At the DFT (r2SCAN) level, orthorhombic SrSnO3 (space group Pnma) shows a density ρ of 6.37 g/cm3, an energy relative to competing phases of -39 meV atom⁻¹ and an atomisation energy per atom of 5.20 eV/atom. In experiments on SrSnO3 (Pnma), the density is 6.56 g/cm³ (orthorhombic, powder, X-ray density). According to DFT (r2SCAN), InBO3 (space group R32) has a bulk elastic modulus of 163 GPa. When InBO3 (R-3c) is measured, the bulk modulus is 158 GPa (synchrotron powder XRD in a diamond anvil cell at room temperature). According to r²SCAN+rVV10, Li2InGaSi2Te2Se6 (space group P1) has a formation energy of -0.71 eV/atom. At the hybrid DFT (HSE06) level, La2MgSnO6 (space group P21/c) shows a calculated minimum direct band gap of 6.12 eV and a calculated electronic band gap E_g with SOC included of 5.87 eV. According to r²SCAN+rVV10, CuSn2S4 (space group P4_332) has a formation energy of -0.45 eV/atom. According to r²SCAN+U, CdNiFe15Ge7O32 (space group Cm) has a volume of 10.8 A^3/atom. According to DFT (r2SCAN), the (111) Sr4Zn2Ta2O11 surface (space group Cm) (remark: perhaps lowered by a distortion) has an E_surf of 0.78 J m-2. At the HSE06+D3 level, chalcopyrite BeSiSb2 shows a volume of 23.2 A^3/atom. According to r²SCAN+U, Cs3TiMo2(SO4)6 (space group P-1) has a modulus of elasticity in shear of 19 GPa and a Young's modulus of 46 GPa. At the hybrid DFT (HSE06) level, Rb4LiSc2CuP4 (space group Pmm2) shows a calculated E_g of 1.50 eV. At the hybrid DFT (HSE06) level, Ni6V2O9 (space group R-3) shows a volume of 9.6 A^3/atom. At the RPBE level, the (111) Cu15Si4 surface (space group I-43d) shows an E_ad of C using RPBE of 3.30 eV.